orthorhombic AgPd2Pt [Cmmm]; r²SCAN (remark: metallic, and in good metals electrons carry most of the heat); electronic thermal conductivity by Wiedemann Franz at 300 K 85 W/(m K); bulk over shear modulus 3.09; longitudinal sound speed 4.37 km/s; transverse sound speed 2.08 km/s; mean sound speed 2.33 km/s; Debye temperature 279 K; minimum lattice thermal conductivity 0.76 W/(m K)
hexagonal B2ErIr3 [P6/mmm]; r²SCAN (remark: metallic, and in good metals electrons carry most of the heat); electronic thermal conductivity by Wiedemann Franz at 300 K 14 W/(m K); bulk over shear modulus 1.98; longitudinal sound speed 5.30 km/s; transverse sound speed 2.91 km/s; mean sound speed 3.25 km/s; Debye temperature 409 K; minimum lattice thermal conductivity 1.1 W/(m K)
orthorhombic B10Rh14Sr5 [Fmmm]; r²SCAN (remark: metallic, and in good metals electrons carry most of the heat); electronic thermal conductivity by Wiedemann Franz at 300 K (PBEsol) 32 W/(m K); bulk over shear modulus 1.86; longitudinal sound speed 6.16 km/s; transverse sound speed 3.45 km/s; mean sound speed 3.84 km/s; Debye temperature 477 K; minimum lattice thermal conductivity 1.3 W/(m K)
hexagonal Ru3Ta [P-6m2]; r²SCAN (remark: metallic, and in good metals electrons carry most of the heat); electronic thermal conductivity by Wiedemann Franz at 300 K 32 W/(m K); bulk over shear modulus 4.69; longitudinal sound speed 5.15 km/s; transverse sound speed 2.10 km/s; mean sound speed 2.38 km/s; Debye temperature 289 K; minimum lattice thermal conductivity 0.87 W/(m K)
tetragonal NNiSiY [P4/nmm]; r²SCAN (remark: metallic, and in good metals electrons carry most of the heat); electronic thermal conductivity by Wiedemann Franz at 300 K 27 W/(m K); bulk over shear modulus 1.92; longitudinal sound speed 6.90 km/s; transverse sound speed 3.83 km/s; mean sound speed 4.26 km/s; Debye temperature 533 K; minimum lattice thermal conductivity 1.4 W/(m K)
hexagonal C2GeV4Zn [P-6m2]; r²SCAN (remark: metallic, and in good metals electrons carry most of the heat); electronic thermal conductivity by Wiedemann Franz at 300 K 13 W/(m K); bulk over shear modulus 1.60; longitudinal sound speed 7.18 km/s; transverse sound speed 4.19 km/s; mean sound speed 4.64 km/s; Debye temperature 607 K; minimum lattice thermal conductivity 1.7 W/(m K)
LaIrGe [I41md]; r²SCAN (remark: metallic, and in good metals electrons carry most of the heat); electronic thermal conductivity by Wiedemann Franz at 300 K 8.6 W/(m K); bulk over shear modulus 4.13; longitudinal sound speed 3.93 km/s; transverse sound speed 1.68 km/s; mean sound speed 1.90 km/s; Debye temperature 200 K; minimum lattice thermal conductivity 0.51 W/(m K)
tetragonal AgIn5La [P4/mmm]; r²SCAN (remark: metallic, and in good metals electrons carry most of the heat); electronic thermal conductivity by Wiedemann Franz at 300 K 33 W/(m K); bulk over shear modulus 2.38; longitudinal sound speed 3.41 km/s; transverse sound speed 1.77 km/s; mean sound speed 1.98 km/s; Debye temperature 199 K; minimum lattice thermal conductivity 0.44 W/(m K)
tetragonal AsPt5Zn [P4/mmm]; r²SCAN (remark: metallic, and in good metals electrons carry most of the heat); electronic thermal conductivity by Wiedemann Franz at 300 K 29 W/(m K); bulk over shear modulus 2.94; longitudinal sound speed 4.30 km/s; transverse sound speed 2.08 km/s; mean sound speed 2.34 km/s; Debye temperature 278 K; minimum lattice thermal conductivity 0.75 W/(m K)
orthorhombic Ge4Pd4Sr3 [Immm]; r²SCAN (remark: metallic, and in good metals electrons carry most of the heat); electronic thermal conductivity by Wiedemann Franz at 300 K 17 W/(m K); bulk over shear modulus 2.41; longitudinal sound speed 4.24 km/s; transverse sound speed 2.19 km/s; mean sound speed 2.45 km/s; Debye temperature 260 K; minimum lattice thermal conductivity 0.61 W/(m K)
Y4N3 [I4/mmm]; r²SCAN (remark: metallic, and in good metals electrons carry most of the heat); electronic thermal conductivity by Wiedemann Franz at 300 K 22 W/(m K); bulk over shear modulus 1.36; longitudinal sound speed 6.83 km/s; transverse sound speed 4.16 km/s; mean sound speed 4.59 km/s; Debye temperature 532 K; minimum lattice thermal conductivity 1.3 W/(m K)
cubic diiridium phosphide (Ir2P) [Fm-3m]; r²SCAN (remark: metallic, and in good metals electrons carry most of the heat); electronic thermal conductivity by Wiedemann Franz at 300 K 190 W/(m K); bulk over shear modulus 2.94; longitudinal sound speed 5.22 km/s; transverse sound speed 2.53 km/s; mean sound speed 2.84 km/s; Debye temperature 349 K; minimum lattice thermal conductivity 0.97 W/(m K)
cubic HoTl [Pm-3m]; r²SCAN (remark: metallic, and in good metals electrons carry most of the heat); electronic thermal conductivity by Wiedemann Franz at 300 K 22 W/(m K); bulk over shear modulus 3.21; longitudinal sound speed 2.76 km/s; transverse sound speed 1.30 km/s; mean sound speed 1.46 km/s; Debye temperature 146 K; minimum lattice thermal conductivity 0.34 W/(m K)
tetragonal Co2EuSi2 [I4/mmm]; r²SCAN (remark: metallic, and in good metals electrons carry most of the heat); electronic thermal conductivity by Wiedemann Franz at 300 K (PBEsol) 56 W/(m K); bulk over shear modulus 1.28; longitudinal sound speed 5.69 km/s; transverse sound speed 3.52 km/s; mean sound speed 3.88 km/s; Debye temperature 466 K; minimum lattice thermal conductivity 1.2 W/(m K) [experiment: Debye temperature = 332 K (single crystal, calorimetric, low-temperature specific heat)]
monoclinic Al2Mo3Si4 [C2]; r²SCAN (remark: metallic, and in good metals electrons carry most of the heat); electronic thermal conductivity by Wiedemann Franz at 300 K 13 W/(m K); bulk over shear modulus 1.35; longitudinal sound speed 8.10 km/s; transverse sound speed 4.94 km/s; mean sound speed 5.46 km/s; Debye temperature 676 K; minimum lattice thermal conductivity 1.7 W/(m K)
B2 HgLu; r²SCAN (remark: metallic, and in good metals electrons carry most of the heat); electronic thermal conductivity by Wiedemann Franz at 300 K 36 W/(m K); bulk over shear modulus 2.42; longitudinal sound speed 3.10 km/s; transverse sound speed 1.60 km/s; mean sound speed 1.79 km/s; Debye temperature 186 K; minimum lattice thermal conductivity 0.43 W/(m K)
trigonal Ga3Pd2 [P-3m1]; r²SCAN (remark: metallic, and in good metals electrons carry most of the heat); electronic thermal conductivity by Wiedemann Franz at 300 K 41 W/(m K); bulk over shear modulus 2.69; longitudinal sound speed 4.54 km/s; transverse sound speed 2.26 km/s; mean sound speed 2.54 km/s; Debye temperature 299 K; minimum lattice thermal conductivity 0.79 W/(m K)
trigonal S3Sc2Y [P-3m1]; r²SCAN (remark: metallic, and in good metals electrons carry most of the heat); electronic thermal conductivity by Wiedemann Franz at 300 K (PBEsol) 29 W/(m K); bulk over shear modulus 1.87; longitudinal sound speed 6.62 km/s; transverse sound speed 3.70 km/s; mean sound speed 4.11 km/s; Debye temperature 461 K; minimum lattice thermal conductivity 1.1 W/(m K)
tetragonal PdRu3Y4 [P4/mmm]; r²SCAN (remark: metallic, and in good metals electrons carry most of the heat); electronic thermal conductivity by Wiedemann Franz at 300 K 100 W/(m K); bulk over shear modulus 2.40; longitudinal sound speed 4.69 km/s; transverse sound speed 2.43 km/s; mean sound speed 2.72 km/s; Debye temperature 298 K; minimum lattice thermal conductivity 0.72 W/(m K)
Ca4Ir7Sb6 [Im-3m]; r²SCAN (remark: metallic, and in good metals electrons carry most of the heat); electronic thermal conductivity by Wiedemann Franz at 300 K 7.6 W/(m K); bulk over shear modulus 1.70; longitudinal sound speed 4.57 km/s; transverse sound speed 2.62 km/s; mean sound speed 2.91 km/s; Debye temperature 322 K; minimum lattice thermal conductivity 0.75 W/(m K)
rhombohedral Sc2SiTe [R-3m]; r²SCAN (remark: metallic, and in good metals electrons carry most of the heat); electronic thermal conductivity by Wiedemann Franz at 300 K 34 W/(m K); bulk over shear modulus 1.63; longitudinal sound speed 5.44 km/s; transverse sound speed 3.16 km/s; mean sound speed 3.51 km/s; Debye temperature 367 K; minimum lattice thermal conductivity 0.81 W/(m K)
orthorhombic titanium monosilicide (TiSi) [Cmcm]; r²SCAN (remark: metallic, and in good metals electrons carry most of the heat); electronic thermal conductivity by Wiedemann Franz at 300 K 43 W/(m K); bulk over shear modulus 1.57; longitudinal sound speed 8.18 km/s; transverse sound speed 4.80 km/s; mean sound speed 5.32 km/s; Debye temperature 646 K; minimum lattice thermal conductivity 1.6 W/(m K)
Ba2NiCu [R3m]; r2SCAN+rVV10 (remark: metallic, and in good metals electrons carry most of the heat); electronic thermal conductivity by Wiedemann Franz at 300 K (r2SCAN) 15 W/(m K); bulk over shear modulus 3.04; longitudinal sound speed 2.30 km/s; transverse sound speed 1.10 km/s; mean sound speed 1.24 km/s; Debye temperature 114 K; minimum lattice thermal conductivity 0.24 W/(m K)
hexagonal SrZn5 [P6/mmm]; r²SCAN (remark: metallic, and in good metals electrons carry most of the heat); electronic thermal conductivity by Wiedemann Franz at 300 K 48 W/(m K); bulk over shear modulus 1.77; longitudinal sound speed 4.26 km/s; transverse sound speed 2.42 km/s; mean sound speed 2.69 km/s; Debye temperature 304 K; minimum lattice thermal conductivity 0.73 W/(m K)
B2 MnNi; r²SCAN (remark: metallic, and in good metals electrons carry most of the heat); electronic thermal conductivity by Wiedemann Franz at 300 K (PBEsol) 230 W/(m K); bulk over shear modulus 2.17; longitudinal sound speed 5.68 km/s; transverse sound speed 3.03 km/s; mean sound speed 3.39 km/s; Debye temperature 435 K; minimum lattice thermal conductivity 1.2 W/(m K) [experiment: MnNi (L1_0, P4/mmm): Debye temperature = 422 K (calorimetric, low-temperature specific heat)]
tetragonal Al8CaCu4 [I4/mmm]; r²SCAN (remark: metallic, and in good metals electrons carry most of the heat); electronic thermal conductivity by Wiedemann Franz at 300 K 72 W/(m K); bulk over shear modulus 1.42; longitudinal sound speed 6.88 km/s; transverse sound speed 4.15 km/s; mean sound speed 4.59 km/s; Debye temperature 552 K; minimum lattice thermal conductivity 1.4 W/(m K)
tetragonal NiPtSi2 [P4mm]; r²SCAN (remark: metallic, and in good metals electrons carry most of the heat); electronic thermal conductivity by Wiedemann Franz at 300 K (PBEsol) 49 W/(m K); bulk over shear modulus 2.34; longitudinal sound speed 5.44 km/s; transverse sound speed 2.83 km/s; mean sound speed 3.17 km/s; Debye temperature 401 K; minimum lattice thermal conductivity 1.1 W/(m K)
cubic CoGeSn [F-43m]; r²SCAN (remark: metallic, and in good metals electrons carry most of the heat); electronic thermal conductivity by Wiedemann Franz at 300 K 36 W/(m K); bulk over shear modulus 3.39; longitudinal sound speed 4.54 km/s; transverse sound speed 2.09 km/s; mean sound speed 2.35 km/s; Debye temperature 272 K; minimum lattice thermal conductivity 0.73 W/(m K)
hexagonal C2SbSiTi4 [P-6m2]; r²SCAN (remark: metallic, and in good metals electrons carry most of the heat); electronic thermal conductivity by Wiedemann Franz at 300 K 35 W/(m K); bulk over shear modulus 1.64; longitudinal sound speed 7.26 km/s; transverse sound speed 4.21 km/s; mean sound speed 4.67 km/s; Debye temperature 579 K; minimum lattice thermal conductivity 1.5 W/(m K)
Ti8C5 [R-3m]; r²SCAN (remark: metallic, and in good metals electrons carry most of the heat); electronic thermal conductivity by Wiedemann Franz at 300 K 17 W/(m K); bulk over shear modulus 1.46; longitudinal sound speed 8.67 km/s; transverse sound speed 5.19 km/s; mean sound speed 5.74 km/s; Debye temperature 739 K; minimum lattice thermal conductivity 2.0 W/(m K)
Cu3Si [I4/mmm]; r²SCAN (remark: metallic, and in good metals electrons carry most of the heat); electronic thermal conductivity by Wiedemann Franz at 300 K 130 W/(m K); bulk over shear modulus 2.47; longitudinal sound speed 5.68 km/s; transverse sound speed 2.91 km/s; mean sound speed 3.26 km/s; Debye temperature 429 K; minimum lattice thermal conductivity 1.2 W/(m K)
tetragonal Mo3W4 [I4/mmm]; r²SCAN (remark: metallic, and in good metals electrons carry most of the heat); electronic thermal conductivity by Wiedemann Franz at 300 K 120 W/(m K); bulk over shear modulus 2.04; longitudinal sound speed 5.68 km/s; transverse sound speed 3.09 km/s; mean sound speed 3.45 km/s; Debye temperature 409 K; minimum lattice thermal conductivity 1.0 W/(m K)